Calculated properties

cubic Y4AsP3 [No. 221]; DFT-LDA; transverse speed of sound in a polycrystal 3.576 km/s; elastic Debye temperature 421.4 K
rhombohedral GaBAsSb [No. 160], +2.4% isotropic strain within the (0001) plane; DFT (PBEsol); transverse speed of sound in a polycrystal 3.169 km/s; elastic Debye temperature 376.6 K
ZrScN2 [P4/mmm]; DFT (PBEsol); transverse speed of sound in a polycrystal 5.486 km/s; elastic Debye temperature 800.0 K
tetragonal Al2Mo [No. 123]; DFT (PBEsol); transverse speed of sound in a polycrystal 3.588 km/s; elastic Debye temperature 448.8 K
zinc-blende GaAs [No. 216], +1.5% isotropic strain within the (001) plane; DFT (PBEsol); transverse speed of sound in a polycrystal 2.844 km/s; elastic Debye temperature 329.6 K; vs experiment: unstrained GaAs (F-43m): transverse speed of sound 3.35 km/s (single crystal, 300 K, piezoelectrically active shear mode); unstrained GaAs (zinc blende, F-43m): Debye temperature 360 K (calorimetric)
tetragonal AlB2N2P [No. 119], -2.4% isotropic strain within the (001) plane; DFT (PBEsol); transverse speed of sound in a polycrystal 7.200 km/s; elastic Debye temperature 1139 K
monoclinic Zn3CdSe4 [No. 8]; DFT (PBEsol); transverse speed of sound in a polycrystal 2.065 km/s; elastic Debye temperature 239.7 K
GaAlSb2 [I-42d]; DFT (PBEsol); transverse speed of sound in a polycrystal 2.478 km/s; elastic Debye temperature 267.1 K
trigonal Zn2SSe [No. 156], -1% isotropic strain within the (0001) plane; DFT (PBEsol); transverse speed of sound in a polycrystal 2.500 km/s; elastic Debye temperature 305.0 K
cubic ZnHg3Te4 [No. 215]; PET-OMAD-S (machine-learned potential); transverse speed of sound in a polycrystal 1.358 km/s; elastic Debye temperature 142.1 K
trigonal YAlN2 [No. 156], +1% isotropic strain within the (0001) plane; DFT (PBEsol); transverse speed of sound in a polycrystal 3.224 km/s; elastic Debye temperature 445.7 K
tetragonal MgZnF4 [No. 109]; DFT (PBEsol); transverse speed of sound in a polycrystal 3.223 km/s; elastic Debye temperature 479.4 K
rock-salt CdS [No. 225]; PBE+D3(BJ); transverse speed of sound in a polycrystal 2.529 km/s; elastic Debye temperature 307.6 K; vs experiment: CdS (P63mc): transverse speed of sound 1.8 km/s (300 K), Debye temperature 219 K
cubic Hg4SeS3 [No. 215]; PET-OMAD-S (machine-learned potential); transverse speed of sound in a polycrystal 1.336 km/s; elastic Debye temperature 151.3 K
cubic Sr4Te3Se [No. 221]; DFT (PBEsol); transverse speed of sound in a polycrystal 2.183 km/s; elastic Debye temperature 221.1 K
cubic CaCd3O4 [No. 221]; PET-OMAD-S (machine-learned potential); transverse speed of sound in a polycrystal 2.861 km/s; elastic Debye temperature 404.2 K
Mg2Si [Fm-3m], -1.5% uniaxial strain along [110]; DFT (PBEsol); transverse speed of sound in a polycrystal 4.704 km/s; elastic Debye temperature 561.5 K; vs experiment: unstrained Mg2Si (Fm-3m): Debye temperature 570 K (from elastic constants, resonant ultrasound)
rhombohedral Ti2NbB6 [No. 166]; DFT (PBE); transverse speed of sound in a polycrystal 6.707 km/s; elastic Debye temperature 1061 K
trigonal Ga2InP3 [No. 156]; DFT (PBEsol); transverse speed of sound in a polycrystal 3.147 km/s; elastic Debye temperature 372.7 K
cubic Sc3TiN4 [No. 221]; DFT (PBEsol); transverse speed of sound in a polycrystal 6.270 km/s; elastic Debye temperature 936.2 K
orthorhombic PtCuAl [No. 44]; DFT-LDA; transverse speed of sound in a polycrystal 2.363 km/s; elastic Debye temperature 335.8 K
orthorhombic SiGe [No. 51]; DFT (PBEsol); transverse speed of sound in a polycrystal 3.777 km/s; elastic Debye temperature 448.9 K
rhombohedral ScTi2B6 [No. 166]; PET-OMAD-S (machine-learned potential); transverse speed of sound in a polycrystal 7.211 km/s; elastic Debye temperature 1136 K
zinc-blende ZnO, -1% [001] uniaxial strain; DFT (PBEsol); transverse speed of sound in a polycrystal 2.595 km/s; elastic Debye temperature 383.5 K; vs experiment: unstrained ZnO (P63mc): transverse speed of sound 2.945 km/s (300 K), Debye temperature 419 K (298 K, from elastic constants, sound velocities)
trigonal Y3Mg2Tl [No. 164]; PET-OMAD-S (machine-learned potential); transverse speed of sound in a polycrystal 1.918 km/s; elastic Debye temperature 215.1 K
trigonal Ga2AlP2As [No. 156]; DFT (PBEsol); transverse speed of sound in a polycrystal 3.442 km/s; elastic Debye temperature 412.6 K
tetragonal HfTiC2 [No. 123]; PET-OMAD-S (machine-learned potential); transverse speed of sound in a polycrystal 4.144 km/s; elastic Debye temperature 611.6 K
cubic Ni3PtAl4 [No. 229]; PET-OMAD-S (machine-learned potential); transverse speed of sound in a polycrystal 2.556 km/s; elastic Debye temperature 368.9 K
rhombohedral ScAlN2 [No. 166], -2.4% isotropic strain within the (0001) plane; DFT (PBEsol); transverse speed of sound in a polycrystal 6.479 km/s; elastic Debye temperature 1013 K
cubic Ca4SO3 [No. 221]; DFT (PBEsol); transverse speed of sound in a polycrystal 4.523 km/s; elastic Debye temperature 588.5 K
tetragonal TaNbRu2Sb2 [No. 115]; DFT (PBEsol); transverse speed of sound in a polycrystal 2.659 km/s; elastic Debye temperature 331.8 K
HfMg2B6 [R-3m]; PET-OMAD-S (machine-learned potential); transverse speed of sound in a polycrystal 5.271 km/s; elastic Debye temperature 812.7 K